First-principles data

HSE gives Au₄Mg₃In₅ (P4̄3m) a mean atomic volume of 22.8 Å^3/atom.

PET-MAD-S 1.6 (machine-learned potential) gives Ti₃Mo₃PdAl (R3) a mean atomic volume of 15.5 Å^3/atom.

rVV10 gives ScBi₃Se₄Cl₄ (Cm) a mean atomic volume of 29.3 Å^3/atom.

AM05 gives B2 FeSi (12 GPa) a mean atomic volume of 9.8 Å^3/atom.

N12 gives NiGaSn (F4̄3m) a mean atomic volume of 17.0 Å^3/atom.

WC gives MgZnCl4 (I-4) (remark: doubtful: it relaxed to a cell whose proportions differ from the given one's by over 8%) a mean atomic volume of 24.3 Å^3/atom.

rVV10 gives GeSbTe₃ (P2₁/m) (0.5 GPa) a mean atomic volume of 31.5 Å^3/atom.

GGA-PBEsol gives PdS2F (C2221) a mean atomic volume of 16.0 Å^3/atom.

PET-OMAD-S (machine-learned potential) predicts that CdSiP₂ chalcopyrite (1 GPa) has a mean atomic volume of 20.7 Å^3/atom.

vdW-DF2 gives VPdAl₂ (P4/mmm) a mean atomic volume of 15.2 Å^3/atom.

LDA gives rhombohedral KNbO₃ a mean atomic volume of 12.4 Å^3/atom. Experiment gives KNbO3 (P4mm) a volume of 12.98 Å³/atom (diffraction).

r²SCAN predicts that SrZnSb (C2/m) has a mean atomic volume of 29.6 Å^3/atom.

GGA-PBEsol gives Au₂ZnGeS₄ (I4̄2m) a mean atomic volume of 20.7 Å^3/atom.

GGA-PBEsol predicts that MgHgZn2S4 (I-42m) has a mean atomic volume of 21.4 Å^3/atom.

r²SCAN gives CdAlSbSe (R3m) a mean atomic volume of 29.1 Å^3/atom.

HSE predicts that Al₃Ga₂N₄P (Imm2) has a mean atomic volume of 12.2 Å^3/atom.

GGA-PBEsol gives ordered Si₀.₅Sn₀.₂₅Ge₀.₂₅ (Cc) a mean atomic volume of 23.8 Å^3/atom.

vdW-DF3-opt1 predicts that Pt₂Cu₃ (R3̄m) (+2.4% equibiaxial strain in (0001)) has a mean atomic volume of 13.5 Å^3/atom.

PET-OMat-S (machine-learned potential) predicts that Ti2Ru3Ni (R-3m) has a mean atomic volume of 14.6 Å^3/atom.

GGA-PBEsol gives KCN (Pmmn) a mean atomic volume of 22.1 Å^3/atom.

SCAN+rVV10 predicts that TlCdRhCl₆ (P312) (+0.5% equibiaxial strain in (101̄0)) has a mean atomic volume of 27.6 Å^3/atom.

HSE predicts that PtGe (P4/nmm) has a mean atomic volume of 15.8 Å^3/atom. In experiments on PtGe (Pnma), the volume is 16.08 Å³/atom (diffraction).

GGA-PBEsol gives MgGa2SnO6 (R3) a mean atomic volume of 10.5 Å^3/atom.

r²SCAN+SOC predicts that ZrVGe (I4/mmm) has a mean atomic volume of 16.9 Å^3/atom.

GGA-PBEsol gives thortveitite-type In₂Si₂O₇ (uniaxial [001] strain of +1%) a mean atomic volume of 12.1 Å^3/atom. Experimentally, unstrained In2Si2O7 (C2/m) has a volume of 11.89 Å³/atom (300 K, diffraction).

HSE predicts that CsIS₂O (Cm) has a mean atomic volume of 31.6 Å^3/atom.

GGA-PBEsol predicts that Ir₂PdLi₃ (Cmmm) has a mean atomic volume of 12.3 Å^3/atom.

HSE predicts that In3Al3Sb2As4 (P3m1) has a mean atomic volume of 27.8 Å^3/atom.

AM05 predicts that Fr₂Ga₂Bi₂O (C2/m) has a mean atomic volume of 33.3 Å^3/atom.

HSE gives Rb₂TeF₄Br₂ (I4/mmm) a mean atomic volume of 28.7 Å^3/atom.

MACE-MPA-0 (machine-learned potential) gives zinc-blende AlAs (-1% equibiaxial strain in (111)) a mean atomic volume of 23.1 Å^3/atom. As measured, unstrained AlAs (F-43m) has a volume of 22.67 Å³/atom (diffraction).

HSE predicts that RbLi₂Bi (Pmmn) has a mean atomic volume of 31.2 Å^3/atom.